Calculated properties

- Ni1 O6 Sr2 Te1 (space group No. 71), spins up-up-down: HSE06 calculated electronic band gap 3.3 eV [lab value: Ni1 O6 Sr2 Te1 (C2/m): optical gap = 3.71 eV (from a Tauc plot for direct transitions, at 298 K, by diffuse reflectance, on a powder)]
- InGaWO6 (space group P-31c): HSE06 calculated electronic band gap 4.1 eV
- Ba2In2O5 (space group Ima2), +2% uniaxial strain along [010], other dimensions held: DSH calculated electronic band gap 3.1 eV [lab value: Ba2In2O5 (Ima2): optical gap = 2.94 eV (at an unstated temperature, by diffuse reflectance spectroscopy, on a polycrystal)]
- Ag1 O4 Re1 (space group No. 110): HSE06 (remark: doubtful: it relaxed to a cell whose proportions differ from the given one's by over 8%) calculated electronic band gap 4.3 eV
- Hf2In2C (space group R-3m), -1.5% biaxial strain in the (0001) plane: HSE06 calculated electronic band gap 0.0 eV
- HCl (space group Pnma), at 1.5 GPa: rev-vdW-DF2 calculated electronic band gap 5.7 eV
- Al2 Ga1 P3 (space group No. 156), +1.6% uniaxial strain along [0001], other dimensions held: PBEsol calculated electronic band gap 1.4 eV
- Ge4SeS3 (space group Pm), Pm order with 50% unlike pairs: HSE06 calculated electronic band gap 1.0 eV
- Ag1 Au1 Sn8 (space group No. 21): LDA calculated electronic band gap 0.0 eV
- Br14 C20 N4 (space group No. 2), at 3 GPa: HSE06+D3(BJ) calculated electronic band gap 1.8 eV
- Ag2 Ga1 Sb1 Se4 (space group No. 39): HSE06 calculated electronic band gap 1.2 eV
- Nb6 Pd7 (space group No. 166): HSE06 calculated electronic band gap 0.0 eV
- Co1 Y1 (space group No. 63), -3% uniaxial strain along [100]: HSEsol calculated electronic band gap 0.0 eV
- InTe (space group Fm-3m), +2% uniaxial strain along [110]: HSE06 calculated electronic band gap 0.0 eV [lab value: unstrained InTe (I4/mcm): band gap = 0.22 eV (polycrystal, optical absorption)]
- Cu1 Ga2 P1 Se2 (space group No. 119), on the lattice of CuIn2PSe2: HISS calculated electronic band gap 1.0 eV
- Au1 Cu4 U1 (space group No. 216), +1.6% uniaxial strain along [001]: HSE06 (remark: not the ground state) calculated electronic band gap 0.0 eV [lab value: unstrained Au1 Cu4 U1 (AuBe5 type, F-43m): band gap = 0 eV (a metal, no gap)]